Simulation summary

Crystal  Symmetry  Method  Remark  Result  experimental value
La5Mo2O12  C2/m, No. 12  r2SCAN+rVV10  the magnetic order is undecided  max. atomic moment 0.20 μ_B; saturation magnetic polarisation J_s 0.04 T; energy change from FM to the most stable non-FM ordering 0.0 meV per magnetic atom  -
Ca8In3  P-1, No. 2  r2SCAN  the magnetic order is undecided  max. atomic moment 0.10 μ_B; saturation magnetic polarisation J_s 0.02 T; absolute DOS spin polarization at E_F 42 %  -
Li4Ni3Sn3Sb2O16  Cm  r2SCAN+U  -  max. atomic moment 1.68 μ_B; saturation magnetic polarisation J_s 0.00 T; energy change from FM to the most stable non-FM ordering -4 meV per magnetic atom  -
Ag2F6Mn  P-3m1, No. 164  r2SCAN  -  max. atomic moment 2.46 μ_B; saturation magnetic polarisation J_s 0.00 T; energy change from FM to the most stable non-FM ordering -0.8 meV per magnetic atom  -
Co5Ga3  Cmmm  r2SCAN  -  max. atomic moment 2.21 μ_B; saturation magnetic polarisation J_s 0.76 T; absolute DOS spin polarization at E_F 43 %; energy change from FM to the most stable non-FM ordering 39 meV per magnetic atom  -
calcite-type vanadium borate  -  HSE06  -  max. atomic moment 1.60 μ_B; saturation magnetic polarisation J_s 0.52 T; energy change from FM to the most stable non-FM ordering 3 meV per magnetic atom  saturation moment per atom = 0.362 μB (single crystal, static magnetisation)
CoFe4O8Zn  R3m, No. 160  r2SCAN+U  -  max. atomic moment 3.97 μ_B; saturation magnetic polarisation J_s 1.01 T; energy change from FM to the most stable non-FM ordering -124 meV per magnetic atom  Co0.5Zn0.5Fe2O4 (alloy, Fd-3m): saturation moment per atom = 0.8286 μB (nanostructure, 4 K, VSM to 10 T)
Ag18CuN6Se5O18  P3  r2SCAN  -  max. atomic moment 0.77 μ_B; saturation magnetic polarisation J_s 0.05 T  -
tetragonal spinel manganese orthotitanate  -  r2SCANh  -  max. atomic moment 4.17 μ_B; saturation magnetic polarisation J_s 0.00 T; energy change from FM to the most stable non-FM ordering -53 meV per magnetic atom  ordered moment = 4.9 μB (α, for Mn, Mn I site, neutron diffraction); Mn2TiO4 (inverse spinel, Fd-3m): saturation moment per atom = 0.071 μB (0 K)
Ca8Co7La8Nb8O48V  P1, No. 1  r2SCAN+U  -  max. atomic moment 2.62 μ_B; saturation magnetic polarisation J_s 0.07 T; energy change from FM to the most stable non-FM ordering -6 meV per magnetic atom  -
antiperovskite Fe3NPd  -  r2SCAN  -  max. atomic moment 2.70 μ_B; saturation magnetic polarisation J_s 1.80 T; absolute DOS spin polarization at E_F 80 %; energy change from FM to the most stable non-FM ordering 111 meV per magnetic atom  -
Li2MnO6Te  R3, No. 146  r2SCAN+U  -  max. atomic moment 2.62 μ_B; saturation magnetic polarisation J_s 0.37 T; energy change from FM to the most stable non-FM ordering 5 meV per magnetic atom  -
Fe3MnP2  Pm, No. 6  r2SCAN  the magnetic order is undecided  max. atomic moment 3.15 μ_B; saturation magnetic polarisation J_s 1.39 T; absolute DOS spin polarization at E_F 1 %; energy change from FM to the most stable non-FM ordering 9 meV per magnetic atom  -
wolframite-type nickel tungstate  -  r2SCAN  -  max. atomic moment 1.63 μ_B; saturation magnetic polarisation J_s 0.00 T; energy change from FM to the most stable non-FM ordering -16 meV per magnetic atom  ordered moment = 2.25 μB (for Ni, by neutron diffraction, on a single crystal)
Mn2Te4Ti  C2/m, No. 12  r2SCAN+rVV10  the magnetic order is undecided  max. atomic moment 4.26 μ_B; saturation magnetic polarisation J_s 0.65 T; absolute DOS spin polarization at E_F 88 %; energy change from FM to the most stable non-FM ordering 1 meV per magnetic atom  -
Ca4O32RhV8Zr3  I-42m, No. 121  r2SCAN  the magnetic order is undecided  max. atomic moment 2.69 μ_B; saturation magnetic polarisation J_s 0.10 T; energy change from FM to the most stable non-FM ordering 1 meV per magnetic atom  -
rock salt cerium nitride  -  r2SCAN  the magnetic order is undecided  max. atomic moment 0.60 μ_B; saturation magnetic polarisation J_s 0.25 T; absolute DOS spin polarization at E_F 66 %; energy change from FM to the most stable non-FM ordering 2.7 meV per magnetic atom  -
Gd3O12Sb5  I-43m, No. 217  r2SCAN  the magnetic order is undecided  max. atomic moment 6.86 μ_B; saturation magnetic polarisation J_s 0.25 T; energy change from FM to the most stable non-FM ordering -1 meV per magnetic atom  -
RbMnGaF6  Pnma  r2SCAN  -  max. atomic moment 4.13 μ_B; saturation magnetic polarisation J_s 0.00 T; energy change from FM to the most stable non-FM ordering -15 meV per magnetic atom  -
Pr3OsO7  Cmcm  HSE06  4f moments left out  max. atomic moment 1.41 μ_B; saturation magnetic polarisation J_s 0.00 T; energy change from FM to the most stable non-FM ordering -36 meV per magnetic atom  -
NiFe2O4  P4122  r2SCAN+rVV10  -  max. atomic moment 3.79 μ_B; saturation magnetic polarisation J_s 0.33 T; energy change from FM to the most stable non-FM ordering -308 meV per magnetic atom  NiFe2O4 (inverse spinel, Fd-3m): ordered moment = 4.73 μB (for Fe, octahedral B site, neutron diffraction); NiFe2O4 (spinel, Fd-3m): saturation magnetisation = 0.339 T (290 K)
B2Fe5  Cmmm, No. 65  r2SCAN  -  max. atomic moment 2.83 μ_B; saturation magnetic polarisation J_s 2.09 T; absolute DOS spin polarization at E_F 10 %; energy change from FM to the most stable non-FM ordering 33 meV per magnetic atom  -
Cr2Ge3Ti3  P63/mcm, No. 193  r2SCAN  -  max. atomic moment 2.58 μ_B; saturation magnetic polarisation J_s 0.00 T; absolute DOS spin polarization at E_F 0.00 %; energy change from FM to the most stable non-FM ordering -210 meV per magnetic atom  -
Cd24Hg7MoTe32  P-42m, No. 111  r2SCAN+rVV10  -  max. atomic moment 2.72 μ_B; saturation magnetic polarisation J_s 0.00 T; energy change from FM to the most stable non-FM ordering -1 meV per magnetic atom  -